Calculated properties

Formula, Space group, System, Functional, Remark, Result, measured
Sn2Fe5MnGe2, "Cm, No. 8", -, MACE-MPA-0 (machine-learned potential), -, volume per atom 15.1 Å³ per atom, -
In4PAs2Sb, "Pmm2, No. 25", -, HSE06, -, calculated minimum direct band gap 0.233 eV, -
HfSi4C5, "R3m, No. 160", -, PET-MAD-S 1.6 (machine-learned potential), -, formation energy -0.22 eV per atom, -
L10 NiCu, P4/mmm, -, SevenNet-l3i5 (machine-learned potential), -, formation energy 0.03 eV per atom, -
tetragonal Ba122, -, -0.8% axial strain in the [001] direction, PBE, -, D(E) averaged from about 0.2 eV below to about 0.2 eV above E_F 0.685 states/eV per atom; energy difference ΔE with respect to the unstrained lattice 0.187 meV per atom; axial stress under uniaxial loading (tensile positive) -0.427 GPa, -
VFeBa2O6, "Pmm2, No. 25", under biaxial strain of -1.5% in the (100) plane, PBEsol, -, maximum distance from V to its first-shell neighbors 1.947 Å; strain component in the direction normal to (100) 1.040 %, -
SnCuNi2, "F-43m, No. 216", -, PBEsol, -, volume per atom 12.9 Å³ per atom, SnCuNi2 (Fm-3m): volume 13.05 Å³/atom (diffraction)
VMnB, Fmmm, -, PET-OMat-S (machine-learned potential), -, volume per atom 9.6 Å³ per atom, -
As2Si3O9, P63/m, -, r²SCAN+rVV10, doubtful: it includes the strain energy of another functional's geometry, formation energy -2.42 eV per atom, -
Ge2SSe, P21/m, -0.75% uniaxial strain along [010], LDA, -, calculated minimum direct band gap 0.849 eV, "unstrained Ge2SSe (alloy, Pnma): smallest direct gap 1.38 eV (polarised absorption and photoreflectance)"
hafnium carbide (HfC), "P-6m2, No. 187", -, PET-MAD-S 1.6 (machine-learned potential), -, volume per atom 13.0 Å³ per atom, -
CaCdO2, P4/mmm, -, LAK, doubtful, volume per atom 13.9 Å³ per atom, -
SnSi2Ge3, "I-4m2, No. 119", under biaxial strain of -1.5% in the (001) plane, PBE, -, volume per atom 24.0 Å³ per atom, -
TlSr2AsI2, "P-6m2, No. 187", -, PBE, -, formation energy -1.17 eV per atom, -
AlGaLu2O6, "R3, No. 146", keeping the In2GaAlO6 lattice, PBE, without LO-TO splitting, highest phonon wavenumber at q = 0 (without LO–TO splitting) 666 cm^-1, -
zinc-blende boron phosphide, "F-43m, No. 216", under biaxial strain of +0.75% in the (001) plane, GFN1-xTB (tight binding), -, lowest zone-centre optic mode frequency (negative when imaginary) 773.9 cm^-1, -